{"formula": "ClSbSr2", "sg": "No. 166", "case": "(0001) slab", "xc": "r2SCAN", "surface energy [J/m^2]": 0.3}
{"formula": "Cr4GaTe8", "sg": "No. 216", "xc": "r2SCAN", "highest magnetic moment on any atom [μB]": 3.12, "magnetization [T]": 0.36, "absolute spin polarisation at the Fermi level [%]": 65, "energy change from FM to the most stable non-FM ordering [meV per magnetic atom]": 9}
{"formula": "Ca2InO6Ta", "sg": "No. 14", "xc": "HSE06", "E_form [eV/atom]": -2.8}
{"formula": "Co3Fe5", "sg": "No. 229", "xc": "r2SCAN", "bandwidth of hyperbolic dispersion [eV]": 0.00, "CIELAB chroma": 3, "lightness L*": 77, "a*": 2, "b*": -2, "smallest eigenvalue of the plasma frequency tensor [eV]": 6.08}
{"formula": "HgP2", "sg": "No. 194", "xc": "Boltzmann transport at a constant relaxation time (r²SCAN's bands fitted to HSE06's, with spin-orbit coupling)", "thermopower at 600 K for electron doping of 10²¹ cm⁻³ within the constant scattering time approximation [μV/K]": -69, "hole conductivity effective mass at p = 10²¹ cm⁻³ and 600 K [m_e]": 0.41, "S (p-type, 10²¹ cm⁻³, 600 K, constant τ) [μV/K]": 125, "n-type PF_best/PF_worst at 600 K and the optimal doping for the best axis": 2.0, "thermoelectric power factor (PF) anisotropy ratio, best/worst axis, with hole doping optimised for the best axis (T = 600 K)": 1.0, "Fermi surface complexity factor at an electron concentration of 10²¹ cm⁻³ and 600 K": 11.0}
{"formula": "AsBiHg", "sg": "No. 160", "xc": "rev-vdW-DF2", "magnetic moment [μ_B/atom]": 0.0}
{"formula": "M-LiO8Ta3", "xc": "HSE06", "V/N [Å³/atom]": 11, "experiment": "volume = 11.41 Å³/atom (diffraction)"}
{"formula": "NiO4Ta", "sg": "No. 109", "case": "double counting: following, bands: r2scan, kelvin: 600, wavelength: 633", "xc": "r²SCAN+DMFT at 600 K with a U on the anions, paramagnetic, at long wavelengths", "DMFT refractive index n in the long-wavelength limit": 3.45}
{"formula": "Ag3O4Sb", "sg": "No. 91", "case": "(111) slab", "xc": "r2SCAN", "surface energy [J/m^2]": 0.7}
{"formula": "O6Ta2Ti", "sg": "No. 2", "xc": "r2SCAN", "E_form [eV/atom]": -3.0}
{"formula": "Mg3CdSe4", "sg": "P-43m", "xc": "ensemble Monte Carlo (on r²SCAN's valleys corrected by HSE06)", "(v_peak − vd(2E_peak))/v_peak for electrons [%]": 29, "peak electron drift velocity [10⁷ cm/s]": 1.78, "electric field to reach 90% of the maximum electron drift velocity [kV/cm]": 57, "electron mobility parallel to the electric field (Monte Carlo) [cm²/(V s)]": 380, "field strength at which the electron drift velocity vd peaks [kV/cm]": 73, "average carrier energy for electrons under a 100 kV/cm applied field [eV]": 0.697}
{"formula": "In4LiSr", "sg": "No. 71", "case": "(013) slab", "xc": "r2SCAN", "work function Φ [eV]": 3.3}
{"formula": "Nb2BN", "sg": "Cmcm", "xc": "r2SCAN", "phonon-limited resistivity at 300 K along the most conductive direction (r2SCAN, with any spin-orbit correction) [micro-ohm cm]": 16.48}
{"formula": "La3RhO6", "sg": "R-3", "xc": "HSE06", "V/N [Å³/atom]": 15}
{"formula": "Ti6O", "sg": "P-31c", "xc": "isotropic Eliashberg theory in r²SCAN", "Tc from the isotropic Eliashberg equations using r2SCAN with any SOC correction applied [K]": 0.9}
{"formula": "W5Si3", "sg": "I4/mcm", "xc": "r²SCAN, intrinsic part, bands filled at 300 K", "r2SCAN spin Hall conductivity with spin polarization parallel to the spin current [ħ/e S/cm]": 160, "σSH (r2SCAN) [ħ/e S/cm]": -160}
{"formula": "C2CoY", "sg": "No. 38", "xc": "r2SCAN", "intermediate principal plasma energy normalized to the largest": 0.91, "fraction of incident solar radiation absorbed by a flat surface [%]": 56, "visible light transmittance of a film 200 nm thick [%]": 0.00, "negative of the ratio of the real to the imaginary part of the permittivity at 555 nm": 0.00, "R(555 nm) [%]": 34, "reflectance difference between polarizations at 555 nm [points]": 25}
{"formula": "Al2BiSb", "sg": "No. 115", "xc": "r²SCAN+rVV10", "shear modulus μ [GPa]": 29, "tensile modulus [GPa]": 73}
{"formula": "ordered Ga0.5Al0.5O", "sg": "No. 166", "xc": "r2SCAN", "phonon mean free path at 50% cumulative lattice thermal conductivity at 300 K (BTE, r2SCAN) [nm]": 40.1, "4-phonon to total scattering rate ratio for heat-carrying modes (phonon BTE, r2SCAN, 300 K) [%]": 14.0}
{"formula": "Ca3Sn2N2", "sg": "I4/mmm", "xc": "HSE06", "E_form [eV/atom]": -0.6}
{"formula": "GaInMgO4", "sg": "No. 160", "xc": "r2SCAN", "V/N [Å³/atom]": 12}
{"formula": "AsSbSe3", "sg": "No. 62", "xc": "Boltzmann equation in r²SCAN+rVV10", "average phonon broadening relative to mode frequency at 300 K from the BTE with the r2SCAN functional [%]": 10.35}
{"formula": "Al2Ge2Tb", "sg": "No. 164", "case": "(10-11) slab", "xc": "r²SCAN+rVV10", "surface energy [J/m^2]": 0.9}
{"formula": "Ba5O12Pa3", "sg": "No. 14", "case": "temperature: 300, grain: 20", "xc": "Boltzmann equation in PET-OMat, on a structure that the potential relaxed and DFT didn't", "remark": "without scattering by electrons or spins; metallic, and in good metals electrons carry most of the heat; the lattice part leaves out scattering by electrons, so may be too high", "MLIP-BTE ⟨κ_lat⟩ at 300 K [W/mK]": 1.00, "lattice thermal conductivity along the most conductive direction at 300 K from the Boltzmann transport equation with a machine-learned potential [W/mK]": 1.05, "lattice thermal conductivity along the least conductive direction at 300 K (BTE, machine-learned potential) [W/mK]": 0.92, "anisotropy factor κ_lat(max)/κ_lat(min) at T = 300 K from the BTE with MLIP force constants": 1.14, "Tr(κL)/3 of the isotope-pure crystal at 300 K from the phonon Boltzmann equation with an ML interatomic potential [W/mK]": 1.00, "κL along a at 300 K (MLIP, BTE) [W/mK]": 1.02}